At the GGA-PBEsol level, the (100) surface plane of ordered Mg0.8Zn0.2O in C2/m (17.2 Å thick) shows a valence band maximum below the vacuum level of 4.32 eV.

When InP (F-43m) is measured, the ionisation energy is 5.7 eV (sum of gap and electron affinity). At the GGA-PBE level, the (10-10) surface plane of WZ InP (14.4 Å thick) shows a valence band maximum below the vacuum level of 5.13 eV.

According to HSEsol, the (100) surface plane of YSc2In2N5 in C2/m (18.7 Å thick) has a valence band maximum below the vacuum level of 5.24 eV.

According to DFT-LDA, the (010) surface of Ge2N2O in Cmc21 (5.8 Å film) has a valence band maximum below the vacuum level of 6.57 eV.

At the GGA-PBEsol level, a (11-20) surface slab of ordered Mg0.5Zn0.5Se (thickness of about 8 Å, with substitution of the outermost Se by Te) shows a valence band maximum below the vacuum level of 5.94 eV.

At the DFT-LDA level, a 2D slab of ordered Sn0.5Ge0.5S0.25Se0.75 in Pm (layer count 1) (remark: doubtful) shows a valence band maximum below the vacuum level of 5.07 eV.

At the HSEsol level, a sheet of PbGeAs2 in Cm (2 layers) shows a valence band maximum below the vacuum level of 5.01 eV.

According to GGA-PBE, the (11-20) surface of YLuSe2F2 in R-3m (8.1 Å film) has a valence band maximum below the vacuum level of 5.26 eV.

At the GGA-PBEsol level, the (100) surface plane of AgBiOTe in P4/nmm (4.1 Å thick) shows a valence band maximum below the vacuum level of 4.23 eV.

In experiments on TiO2 (P42/mnm), the ionisation energy is 7.36 eV (single crystal, (001) face, photoelectron spectroscopy). At the GGA-PBEsol level, the (001) surface of TiO2(B) in C2/m (12.7 Å film) (remark: doubtful: the k-points may have missed a band edge, or a crossing of bands) shows a valence band maximum below the vacuum level of 6.97 eV.

At the GGA-PBE level, the (100) surface plane of HfSiO4 in I-4m2 (7.5 Å thick) shows a valence band maximum below the vacuum level of 5.96 eV.

At the revPBE+D3(BJ) level, a 2D slab of ordered Mg0.5Zn0.5Cl2 shows a valence band maximum below the vacuum level of 7.78 eV.